Computed values

CuAu-ordered GaP₀.₅As₀.₅ (P-4m2), (001)-plane biaxial strain: +2.25% / PBE+D3 / cell volume per atom: 23 Å3/atom
ordered Mg₀.₅Zn₀.₅O (P-6m2), (0001)-plane biaxial strain: -1% / PET-MAD-S 1.6 (machine-learned potential) / average lattice thermal conductivity at room temperature: 28.34 W/mK / in-plane (⊥ c) lattice thermal conductivity at room temperature: 22.54 W/mK / lattice thermal conductivity in the c direction at room temperature: 39.93 W/mK / average lattice thermal conductivity of the isotopically pure crystal at room temperature: 29.74 W/mK
SrCa3O4 (Pm-3m) / PBE (remark: doubtful: it includes the strain energy of another functional's geometry) / alloy formation enthalpy from the Fm-3m parent compounds SrO and CaO: 39.65 meV per atom
B32 LiAl, (001)-plane biaxial strain: -2% / PBEsol / mass per unit volume: 1.821 g/cc / mean nearest-neighbor separation: 2.720 angstrom / shortest Al nearest-neighbour distance: 2.720 angstrom / d_max from Al to its first coordination shell: 2.720 angstrom / strain perpendicular to the (001) plane: 2.090 % [measured: unstrained LiAl (δ, cubic, Fd-3m): density 1.725 g/cm³]
Hf₂NbC₂N (I4mm) / PBEsol / mass per unit volume: 11.72 g/cc / mean nearest-neighbor separation: 2.244 angstrom / a: 3.184 angstrom / unit-cell edge length c: 13.64 angstrom / mean distance between the niobium site and the 6 closest atoms: 2.258 angstrom
Mg3ZnO4 (I4/mmm), +1.2% biaxial strain in the (001) plane / PBEsol on HSE06 bands+SOC / orientation-averaged electron mobility at room temperature: 233.0 cm² V⁻¹ s⁻¹ / electron mobility μ_n (avg. in strained plane, T = 300 K): 235.6 cm² V⁻¹ s⁻¹ / 300 K electron mobility, perpendicular to the plane of strain: 227.8 cm² V⁻¹ s⁻¹
hcp Hf, pressurized to 4 GPa / PBE (remark: without LO-TO splitting) / ω_max(Γ): 109 cm⁻¹
sphalerite-type CdTe / PET-OMAD-S (machine-learned potential) / Hill shear modulus: 13.66 GPa / modulus of elasticity (Hill average): 36.88 GPa / single-crystal elastic constant C11: 51.67 GPa / single-crystal elastic constant C12: 35.43 GPa / single-crystal elastic constant C44: 19.36 GPa / Poisson's ratio ν_H in the Hill approximation: 0.349 [measured: shear modulus 14 GPa (polycrystal, 298 K), Young's modulus 37 GPa (zincblende), C11 53.8 GPa (single crystal, 300 K), C12 36.8 GPa (cubic, single crystal), C44 20.18 GPa (single crystal, 300 K), Poisson's ratio 0.41 (zincblende)]
SrPbSe₂ (P4/mmm) / PBEsol / mass per unit volume: 6.453 g/cc / mean nearest-neighbor separation: 3.075 angstrom / average distance between Sr and its 6 nearest neighbours: 3.077 angstrom / average distance between Pb and its 6 nearest neighbours: 3.077 angstrom
WNbAlC (P-6m2) / PBEsol (remark: without LO-TO splitting) / ω_max(Γ): 672 cm⁻¹
Ga2AlPAs2 (I-4m2) / rSCAN / calculated min. direct gap: 1.783 eV
w-BN, (11-20)-plane biaxial strain: +1.6% / PET-OMat-S (machine-learned potential) / strain energy: 8.979 meV per atom / ⟨σ_∥⟩ (tension positive): 14.61 GPa
HfTiWC₂ (R3m) / PBEsol / cell volume per atom: 12 Å3/atom
zinc blende BeSe (F-43m), (001)-plane biaxial strain: -2.25% / PBE / m_h* (harmonic average over directions): 0.351 m_e
zinc-blende ZnS (F-43m) / PBEsol / average lattice thermal conductivity at room temperature: 43.68 W/mK / average lattice thermal conductivity of the isotopically pure crystal at room temperature: 51.05 W/mK [measured: thermal conductivity 27 W/(m K) (300 K)]
2H-AlN, (0001)-plane biaxial strain: +1% / GW (G0W0 from PBE) / calculated bandgap energy: 5.7 eV [measured: unstrained AlN (2H wurtzite, P63mc): band gap 6.3 eV (direct)]
ZnSiN₂ (P3m1) / GW (G0W0 from PBE) / calculated bandgap energy: 2.0 eV
zinc blende BP, +2.4% axial strain in the [001] direction / PBEsol / Poisson's ratio ν_H in the Hill approximation: 0.125 / longitudinal sound velocity v_l (polycrystalline): 11.22 km s⁻¹ / transverse elastic wave velocity in the polycrystal: 7.341 km s⁻¹ / Debye temperature from elastic constants: 1054 K [measured: unstrained BP (F-43m): Poisson's ratio 0.15 (polycrystal, derived from nanoindentation modulus and X-ray bulk modulus), Debye temperature 985 K]
InGaAlN₃ (P3m1), (0001)-plane biaxial strain: -1.6% / HSE06@PBE / calculated min. direct gap: 1.914 eV
Ca2Pd2Cd (Immm) / PBEsol (remark: without LO-TO splitting) / ω_max(Γ): 210 cm⁻¹
tetragonal YC2 (I4/mmm) / MACE-MPA-0 (machine-learned potential) / cell volume per atom: 14 Å3/atom [measured: volume 13.95 Å³/atom (diffraction)]
L12 MgAg₃, ε_biax = -2.4% in the (001) plane, all other strains zero / PBE (remark: doubtful) / strain energy: 12.50 meV per atom
NiCuAl₂ (P4/mmm) / r2SCAN (remark: without LO-TO splitting) / ω_max(Γ): 362 cm⁻¹
RbS₂ (I4/mmm) / PBEsol / single-crystal elastic constant C44: -10.78 GPa / unscreened plasma energy averaged over polarisation directions: 2.820 eV / intraband plasma frequency ω_p (E ∥ ab): 1.954 eV / unscreened plasma frequency along c: 4.027 eV / product of resistivity and electron mean free path, averaged over directions: 18.34 10⁻¹⁶ Ω m² / basal-plane ρλ: 33.04 10⁻¹⁶ Ω m²